DFT results

tetragonal Ag1 Br2 K3 (I4/mmm) by MACE-MPA-0 (machine-learned potential) → shear modulus (Hill average) 5.49 GPa, Young's modulus (Hill average) 14.13 GPa, elastic constant C11 20.17 GPa, elastic constant C12 11.71 GPa, elastic constant C13 4.40 GPa, elastic constant C33 19.08 GPa
wurtzite zinc telluride (P63mc), +2.4% (0001) biaxial strain by r²SCAN → strain normal to the (0001) plane -1.125 %
CdI2-type palladium ditelluride by HSE06 → volume 24.4 Å³/atom; vs expt.: volume 23.90 Å³/atom (113 K, diffraction)
rhombohedral Cd1 Hg1 Se1 Te1 (R3m), +1% (0001) biaxial strain by Stillinger-Weber (force field) → energy relative to the unstrained cell 1.607 meV/atom, mean in-plane stress, positive in tension 0.829 GPa
tetragonal Al1 Co1 Ti1 (I4mm), uniaxial strain ε = -1% along [001] by HSE06 → volume 13.2 Å³/atom
tetragonal Al1 Cu2 Ni2 (I4/mmm) by LDA → density of states within about 0.2 eV of the Fermi level 0.428 states/eV per atom
MnPt3Ga2 (P-3m1) by PBEsol (remark: not the ground state) → elastic constant C13 127.3 GPa, elastic constant C33 267.0 GPa, elastic constant C44 29.67 GPa, largest spin moment on one atom 3.736 μB, Poisson's ratio (Hill average) 0.394, longitudinal speed of sound in a polycrystal 4.084 km/s
B4 magnesium selenide by r²SCAN (remark: without LO-TO splitting) → highest zone-center phonon frequency 300 cm-1
monoclinic Ag1 Au1 Cu10 (C2/m) by LDA (VWN) (remark: doubtful: it includes the strain energy of another functional's geometry) → energy of mixing from Cu5Au and Cu5Ag in the Cmmm structure -0.549 meV/atom
orthorhombic Ag2 Cd1 Pb1 Se2 Te2 (Fmm2) by HSE06 → volume 31.8 Å³/atom
RaSrPd2O6 (P3m1) by PBEsol → mean electronic relative permittivity 5.621, long-wavelength refractive index (mean over directions) 2.371
cubic Cs2 I6 K1 La1 (Fm-3m) by HSE06 → calculated band gap 4.45 eV
tetragonal Ge1 Ti2 (P4/nmm) by PBEsol → volume 15.8 Å³/atom
tetragonal F2 Fe1 O2 Sr2 (I4/mmm), uniaxial strain ε = -3.6% along [110] by r²SCAN → net magnetic moment 0.53 μB/atom
monoclinic Pt2 S2 Se3 Te3 Zr2 (Cm) by HSE06+D3(BJ) → density of states within about 0.4 eV of the Fermi level 0.133 states/eV per atom
SrSnP (P21/m) by HSE06 → calculated band gap 0.00 eV; vs expt.: SrSnP (P4/nmm): band gap 0 eV (a metal, no gap)